{"formula": "Fe2Co3Ni3", "sg": "P-4m2, tetragonal", "xc": "revPBE", "net moment [μB/atom]": 1.49}
{"formula": "L11 CuPt", "sg": "R-3m", "case": "on the lattice of RhPt", "xc": "LAK", "calculated band gap [eV]": 0.00}
{"formula": "WZ aluminium arsenide", "xc": "GW (G0W0 from PBE)", "calculated smallest direct gap [eV]": 2.581, "expt.": "AlAs (zincblende, F-43m): smallest direct gap = 3.0 eV"}
{"formula": "MoGeC2", "sg": "P3m1", "case": "+4.5% uniaxial strain along [0001], other dimensions held", "xc": "DFT (r2SCAN)", "calculated band gap [eV]": 0.00}
{"formula": "CoPtGeSi", "sg": "Pm, monoclinic", "xc": "DFT (r2SCAN)", "volume [Å³/atom]": 14.0}
{"formula": "KCuH3", "sg": "Pm-3m", "xc": "DFT (r2SCAN)", "remark": "without LO-TO splitting", "top optical phonon [cm-1]": 1042}
{"formula": "TiSiO4 (titanium orthosilicate)", "sg": "Cmmm, orthorhombic", "xc": "r2SCAN+D3(BJ)", "bulk modulus [GPa]": 275}
{"formula": "RuO2 (ruthenium oxide)", "sg": "P42/mnm, tetragonal", "xc": "DFT (r2SCAN)", "volume [Å³/atom]": 10.4, "expt.": "volume = 10.46 Å³/atom (diffraction)"}
{"formula": "TiTaNbC3", "sg": "I4mm", "case": "+0.5% uniaxial strain along [110]", "xc": "r2SCAN+rVV10", "density of states within about 0.2 eV of the Fermi level [states/eV per atom]": 0.317}
{"formula": "Sc2Ge2Te5", "sg": "P-3m1, trigonal", "case": "under biaxial strain of +0.8% in the (0001) plane", "xc": "rev-vdW-DF2", "calculated smallest direct gap [eV]": 0.768}
{"formula": "SiSe2 (silicon(IV) selenide)", "sg": "C2, monoclinic", "case": "under biaxial strain of +1% in the (001) plane", "xc": "DFT-PBE", "calculated smallest direct gap [eV]": 1.534}
{"formula": "cubic strontium tin oxide", "xc": "PET-MAD-S 1.6 (machine-learned potential)", "volume [Å³/atom]": 13.4, "expt.": "SrSnO3 (Pnma): volume = 13.13 Å³/atom (diffraction)"}
{"formula": "ordered In0.5Al0.5P0.5As0.5", "sg": "P3m1, trigonal", "case": "uniaxial strain ∥ [11-20]: +4.5%, transverse dimensions constant", "xc": "PET-MAD-S 1.6 (machine-learned potential)", "lowest optical phonon at the zone centre (negative if imaginary) [cm⁻¹]": 77.30}
{"formula": "CaBe2Ge2-type SrPt2As2", "case": "under uniaxial strain of +1.5% in the [100] direction", "xc": "DFT-PBE", "lattice constant c [Å]": 9.892, "density [g/cm³]": 10.11, "mean distance to the nearest neighbour [Å]": 2.702, "shortest distance from As to its first shell of neighbours [Å]": 2.523, "longest distance from As to its first shell of neighbours [Å]": 2.629, "mean transverse strain [%]": -0.540}
{"formula": "ordered Ba0.5Ca0.5F2", "sg": "P4/mmm, tetragonal", "xc": "DFT-PBE", "volume [Å³/atom]": 17.2}
{"formula": "ordered Al0.5Ga0.5", "sg": "P4/mmm, tetragonal", "case": "under 6 GPa", "xc": "DFT (LDA)", "lowest optical phonon at the zone centre (negative if imaginary) [cm⁻¹]": 138.5}
{"formula": "Ba2Pt5Pd5", "sg": "Cmmm, orthorhombic", "case": "under biaxial strain of -0.75% in the (001) plane", "xc": "DFT (LDA)", "density of states within about 0.4 eV of the Fermi level [states/eV per atom]": 0.732}
{"formula": "Al2Se3 (dialuminum triselenide)", "sg": "R3, rhombohedral", "case": "under biaxial strain of +0.75% in the (0001) plane", "xc": "SevenNet-0 (machine-learned potential)", "volume [Å³/atom]": 25.8, "expt.": "unstrained Al2Se3 (Cc): volume = 24.63 Å³/atom (diffraction)"}
{"formula": "Sr2TiMoO6", "sg": "I4/m, tetragonal", "xc": "DFT-PBEsol", "lattice constant a [Å]": 5.543, "lattice constant c [Å]": 7.843, "density [g/cm³]": 5.720, "mean distance to the nearest neighbour [Å]": 2.114, "shortest distance from Mo to its first shell of neighbours [Å]": 1.962, "longest distance from Mo to its first shell of neighbours [Å]": 1.962}
{"formula": "NaMnH3", "sg": "Pm-3m", "case": "+1.5% biaxial strain in the (111) plane, other dimensions held", "xc": "DFT-PBEsol", "remark": "not the ground state", "largest spin moment on one atom [μB]": 3.802, "energy relative to the unstrained cell [meV/atom]": 1.472, "mean in-plane stress, positive in tension [GPa]": 1.748}
{"formula": "Hf2ZrVN4", "sg": "Cmmm, orthorhombic", "xc": "DFT-PBEsol", "volume [Å³/atom]": 10.9}
{"formula": "MnRu2Co", "sg": "Imm2", "xc": "DFT-PBE", "volume [Å³/atom]": 12.8}
{"formula": "B2 BeCo", "xc": "DFT-PBE", "lattice constant a [Å]": 2.591, "density [g/cm³]": 6.483, "mean distance to the nearest neighbour [Å]": 2.244, "expt.": "a = 2.606 Å (CsCl type), density = 6.307 g/cm³ (X-ray density)"}
{"formula": "BiSbTe3", "case": "2D sheet, both in-plane lattice constants changed by +1.5%", "xc": "HSE06@PBE", "calculated band gap [eV]": 1.05}
{"formula": "MnTe2 (manganese ditelluride)", "sg": "Pa-3, cubic", "xc": "LAK", "calculated band gap [eV]": 0.34}
{"formula": "ordered W0.5Mo0.5Pt", "sg": "Pm, monoclinic", "case": "under uniaxial strain of +4.5% in the [001] direction", "xc": "DFT-PBE", "density of states within about 0.2 eV of the Fermi level [states/eV per atom]": 0.773}
{"formula": "Hf4PtZn", "sg": "C2/m, monoclinic", "xc": "DFT (r2SCAN)", "energy of formation [eV/atom]": -0.52}
{"formula": "PtNi3", "sg": "Cmmm, orthorhombic", "xc": "DFT (LDA)", "volume [Å³/atom]": 11.5}
{"formula": "NiHg4", "sg": "Im-3m, cubic", "case": "under 6 GPa", "xc": "DFT-PBEsol", "remark": "doubtful", "density of states within about 0.2 eV of the Fermi level [states/eV per atom]": 0.284}
{"formula": "AlN (aluminium nitride)", "case": "2D sheet, both in-plane lattice constants changed by +1.6%", "xc": "PET-OMat-S (machine-learned potential)", "remark": "without LO-TO splitting", "top optical phonon [cm-1]": 799}
{"formula": "RuPC", "sg": "Pmm2, orthorhombic", "xc": "DFT-PBE", "energy of formation [eV/atom]": 0.53}
{"formula": "ErZnPb", "sg": "F-43m, cubic", "case": "under biaxial strain of -1.5% in the (001) plane", "xc": "SevenNet-l3i5 (machine-learned potential)", "remark": "not the ground state", "energy relative to the unstrained cell [meV/atom]": 4.094, "mean in-plane stress, positive in tension [GPa]": -1.838}